Simulation summary

When AgZn2AlSe3S [Cm] is calculated with PET-MAD-S 1.6 (machine-learned potential), the volume per atom is 22.8 Å^3/atom.

When IrSb2 [Fm-3m] is calculated with MACE-MPA-0 (machine-learned potential), the volume per atom is 22.7 Å^3/atom.

We ran mTASK on AgMgBO3 [P-1] (remark: doubtful) and found that its direction-averaged hole mass m_h (harmonic mean) is 2.381 m0.

We ran PET-OMat-S (machine-learned potential) on SrZn2Ga3 [P6/mmm] and found that its formation energy from the elements is -0.26 eV/atom.

We ran PBEsol+DMFT on Ca2La2Ru [P4/mmm] and found that its maximum long-time d-shell magnetic moment in the paramagnetic phase is 0.033 Bohr magnetons, its largest instantaneous d-shell moment m_inst is 1.404 Bohr magnetons and its quasiparticle mass enhancement is 1.020.

When B2 RhAl [Pm-3m] (+2% uniaxial strain along [110], other dimensions held) is calculated with PBEsol, the DOS near E_F (about ±0.2 eV) is 0.321 states/eV per atom, the average Fermi velocity is 5.115 10⁵ m/s, the ΔE vs. the undeformed cell is 5.680 meV/atom and the uniaxial stress (tension positive) is 6.731 GPa.

We ran HSEsol on half-Heusler NbRuSb [F-43m] (-2.4% biaxial strain parallel to (001)) and found that its calculated electronic band gap is 0.85 eV.

We ran PET-OMat-S+D3(BJ) (machine-learned potential) on Al2BAs2Sb [Imm2] (remark: without LO-TO splitting) and found that its highest optical phonon frequency at Γ is 590 cm⁻¹.

Measurements on unstrained Cu3AsS4 (Pmn21) find a volume of 18.27 Å³/atom (diffraction). We ran PBEsol on Cu3AsS4 [P-43m] (uniaxially strained by -2% along [110]) and found that its volume per atom is 17.7 Å^3/atom.

When Sb4AlP4As [I-4m2] is calculated with PBEsol, the volume per atom is 26.1 Å^3/atom.

We ran MACE-MPA-0+D3(BJ) (machine-learned potential) on Ba2LaTaS6 [R-3] (remark: doubtful: the cell is unstable against strain in DFT) and found that its stiffness matrix element C11 is 94.44 GPa, its stiffness matrix element C12 is 57.80 GPa, its stiffness matrix element C13 is 38.40 GPa, its stiffness matrix element C33 is 74.57 GPa and its stiffness matrix element C44 is -10.10 GPa.

We ran r²SCAN on BaSrAgGe [R3m] and found that its DOS near E_F (about ±0.2 eV) is 0.713 states/eV per atom, its average Fermi velocity is 2.818 10⁵ m/s, its direction-averaged ω_p is 2.171 eV, its Drude plasma frequency for light polarized in the basal plane is 2.593 eV, its intraband plasma energy for polarisation parallel to the c axis is 0.830 eV and its mean ρ_0 × λ over crystal directions is 34.26 10⁻¹⁶ Ω m².

When BaMg2Au [Cmcm] is calculated with PBEsol, the bulk modulus B_0 is 35 GPa.

We ran PBEsol on BeCdGe2Bi4 [I-4] and found that its bulk modulus B_0 is 44 GPa.

When ZnAc2O4 [I4/mmm] is calculated with N12, the formation energy from the elements is -2.73 eV/atom.

When Y2Cu3Al [Cm] is calculated with MACE-MPA-0 (machine-learned potential), the volume per atom is 18.9 Å^3/atom.